Simulation summary

ZrSe (space group P6₃/mmc), same cell size and shape as ZrTe
functional: DFT-LDA
N(E) within ~0.2 eV of E_F: 0.520 states/eV per atom

CrB-type CuZr
functional: DFT (PBE)
N(E) within ~0.2 eV of E_F: 0.980 states/eV per atom
average electron speed at the Fermi level: 2.332 10⁵ m/s
ΔE (vs. Cm phase): 4.72 meV/atom

gamma-Ni₂SiO₄, (001)-layered antiferromagnetic order
functional: PBE+U
theoretical E_g: 3.28 eV

TaMo (space group Cmmm), +2.4% shear strain between [100] and [010]
functional: DFT (PBE)
frequency of the lowest Γ-point optical mode (negative values denote imaginary frequencies): 166.6 cm⁻¹

Ag₃Pt (space group Pm-3m), +0.75% (001) biaxial strain
functional: DFT (r2SCAN)
V/N: 16.7 Å³/atom

HfPtS₄ (space group P2/m)
functional: PBE+D3(BJ)
theoretical E_g: 0.67 eV

AgCuAl₂ (space group P2/m), -1.2% (001) biaxial strain
functional: PET-OMAD-S (machine-learned potential)
remark: without LO-TO splitting
maximum zone-center phonon frequency (no LO-TO splitting): 368 cm⁻¹

MnBO₃ (space group R-3)
functional: BLYP
magnetic moment: 0.20 μ_B/atom

NaLi₂F₃ (space group P2/m), +0.5% (010) biaxial strain
functional: DFT (PBE)
conduction-band effective mass: 0.73 m0

Li3Ag2MnF8 (space group Cm)
functional: DFT (r2SCAN)
magnetic moment: 0.29 μ_B/atom

Ga (space group Cmce)
functional: DFT-LDA
remark: without LO-TO splitting
maximum zone-center phonon frequency (no LO-TO splitting): 246 cm⁻¹
experiment: highest zone-centre phonon = 246 cm⁻¹ (Raman scattering)

WTi₃Si₂Ge₂ (space group Pm)
functional: DFT (r2SCAN)
N(E) within ~0.2 eV of E_F: 0.476 states/eV per atom

ordered Sc₀.₅In₀.₅N (space group R-3m)
functional: GW (G0W0@PBE)
theoretical E_g: 2.65 eV

ordered Ge₀.₅Si₀.₅O₂ (space group I-4), -1% (001) biaxial strain
functional: optB88-vdW
remark: doubtful: it includes the strain energy of another functional's geometry
E(ε) − E(0): -0.376 meV/atom

ZnSnO₃ (space group R32)
functional: DFT (PBE)
theoretical direct band gap: 1.122 eV
experiment: ZnSnO3 (R-3): band gap = 3.7 eV (powder, optical absorption)

TiPdZn₂ (space group Fm-3m), uniaxial strain ε = +2.4% along [110]
functional: DFT (PBE)
N(E) within ~0.2 eV of E_F: 0.534 states/eV per atom
average electron speed at the Fermi level: 3.058 10⁵ m/s
E(ε) − E(0): 2.584 meV/atom
uniaxial stress σ (positive in tension): 2.467 GPa

ordered WSe₁.₂₅Te₀.₇₅ (space group P3m1), same cell size and shape as Pt₄Se₅Te₃
functional: DFT-LDA
N(E) within ~0.4 eV of E_F: 1.034 states/eV per atom

TiV₃O₈ (space group P2/m), -0.5% (001) biaxial strain
functional: DFT (r2SCAN)
d_max from O to its first coordination shell: 2.005 angstrom
out-of-plane strain normal to (001): 0.598 %

ordered In₀.₅Al₀.₅N (space group P3m1)
functional: PET-OMat-S (machine-learned potential)
V/N: 13.3 Å³/atom

cubic Ag2O (space group Pn-3m), +0.75% uniaxial strain along [110]
functional: DFT (PBEsol)
V/N: 17.3 Å³/atom
experiment: unstrained Ag2O (Pn-3m): volume = 17.50 Å³/atom (diffraction)

ordered Cd₀.₇₅Zn₀.₂₅S (space group P-43m), -0.5% (001) biaxial strain
functional: Stillinger-Weber (force field)
V/N: 23.4 Å³/atom

ScBiMn2O6 (space group R3)
functional: DFT (PBEsol)
ΔH_f: -2.05 eV per atom

SiGeP₂O (space group P2₁), +0.5% (010) biaxial strain
functional: DFT (r2SCAN)
d_max from Ge to its first coordination shell: 1.828 angstrom
out-of-plane strain normal to (010): -0.056 %

WHfSe2Te2 (space group P-6m2), +1% uniaxial strain along [11-20]
functional: r²SCAN+D3(BJ)
N(E) within ~0.2 eV of E_F: 0.257 states/eV per atom
E(ε) − E(0): 0.721 meV/atom
uniaxial stress σ (positive in tension): 0.823 GPa

ordered InGa₀.₅Al₀.₅O₃ (space group R3), +1.6% equibiaxial strain in (0001), other strain components zero
functional: MACE-MPA-0 (machine-learned potential)
E(ε) − E(0): 8.009 meV/atom
mean in-plane stress σ_∥ (positive = tensile): 6.897 GPa

WRuO₄ (space group P-42₁m)
functional: PET-MAD-S 1.6 (machine-learned potential)
C44: 97.85 GPa
Poisson's ratio (Hill): 0.319
longitudinal sound velocity v_l (polycrystalline): 6.460 km/s
transverse wave speed c_T in a polycrystalline solid: 3.330 km/s
Θ_D (elastic): 500.9 K

ordered Sn₀.₂₅Si₀.₇₅ (space group P-4m2), same cell size and shape as Si₃Ge
functional: r²SCAN+rVV10
remark: doubtful: the gap is so narrow that the bands may be crossed or inverted
theoretical E_g: 0.09 eV

wurtzite AlP
functional: PBE+D3
V/N: 20.6 Å³/atom

Cu₃CdNiSe₄ (space group P-43m)
functional: SevenNet-0 (machine-learned potential)
V/N: 21.5 Å³/atom

KAuS₅ (space group Ibam), applied [010]–[001] shear of +2.4%
functional: DFT (PBE)
remark: doubtful: the differences between the cells may be largely numerical noise or rounding
conduction-band effective mass: 0.92 m0

ordered MoSe₁.₂₅S₀.₇₅ (space group Cm), uniaxial strain ε = +0.5% along [010]
functional: DFT-LDA
remark: doubtful
conduction-band effective mass: 0.66 m0

GaAl₆As₆P (space group R3m)
functional: optB88-vdW
V/N: 23.2 Å³/atom